With LDA, we obtain for monoclinic zirconia (P21/c, no. 14) an average volume per atom of 11.4 Å³ per atom. As measured, ZrO2 (P21/c) has a volume of 11.88 Å³/atom (diffraction).
Calculations on a 2D form of VReS4 (biaxially strained in plane by -2%) with PBEsol yield an electron band mass of 0.58 m_0.
Calculations on TiIn (Pm-3m, no. 221) (lattice fixed to that of HfIn) with PBEsol (remark: without LO-TO splitting) yield an ω_max(Γ) of 169 1/cm.
With rev-vdW-DF2, we obtain for WMo3Se4Te4 (P-6m2) a unit-cell parameter a of 3.419 Å, a unit cell dimension c of 27.08 Å, a density of 7.864 g/cm3, an average nearest-neighbour interatomic distance of 2.627 Å, a minimum first-shell distance around Se of 2.556 Å and a first-shell Se bond distance (max.) of 2.565 Å.
Calculations on In3GaN4 (Pm, no. 6) (+3.6% shear, axes [010] and [100]) with PBEsol yield a lowest zone-center optical phonon frequency (negative if imaginary) of 84.03 1/cm.
With PET-OMAD-S (machine-learned potential), we obtain for Ta2NbMoC4 (Cm) (+2.4% biaxial strain in the (001) plane) an average volume per atom of 11.1 Å³ per atom.
With GFN1-xTB (tight binding), we obtain for GaAlP2 (Cm) (+2.4% uniaxial strain along [010]) a strain energy E_s of 3.847 meV atom⁻¹ and a σ (uniaxial, tension positive) of 2.312 GPa.
With PBE, we obtain for Y6MoO12 (R-3) a density of 5.250 g/cm3, an average nearest-neighbour interatomic distance of 2.103 Å, a unit-cell parameter a of 9.798 Å, a unit cell dimension c of 9.373 Å and an average nearest-neighbor distance at the 6-coordinate Mo site of 1.947 Å.
Calculations on TiCo2Al (P4/mmm, no. 123) (+2% (110) biaxial strain) with PBE yield a unit-cell parameter a of 4.123 Å, a unit cell dimension c of 2.988 Å, a density of 6.303 g/cm3, an average nearest-neighbour interatomic distance of 2.546 Å, a minimum first-shell distance around Co of 2.546 Å and a first-shell Co bond distance (max.) of 2.546 Å.
Calculations on titanium dioxide (TiO2) (P6422, no. 181) with r2SCAN yield a formation energy of -3.19 eV per atom. In the lab, TiO2 (phase not stated) shows a formation enthalpy of -944.7 kJ/mol (298 K).
With PBEsol, we obtain for In2GeSiO7 (Cm) (+2.4% biaxial strain in the (001) plane) a first-shell In bond distance (max.) of 2.290 Å and a (001) out-of-plane strain of -2.522 %.
With revPBE+SOC, we obtain for BaAl4 (I4/mmm, no. 139) a density of states within about 0.2 eV of the Fermi energy of 0.281 states/eV per atom.
Calculations on In2Ga3AlSb6 (P3m1, no. 156) (+1% (0001) biaxial strain) with r2SCAN yield an average volume per atom of 31.5 Å³ per atom.
With PBEsol, we obtain for HfZr2TiO8 (I-42m, no. 121) (+3% axial strain along [100] at fixed cross-section) an electron band mass of 2.75 m_0.
With r2SCAN, we obtain for Sn2SSe (P4/mmm, no. 123) an elastic tensor component C44 of 19.60 GPa.
Calculations on Sc4YB2N7 (Cm, no. 8) with PET-OMat-S (machine-learned potential) (remark: without LO-TO splitting) yield an ω_max(Γ) of 1401 1/cm.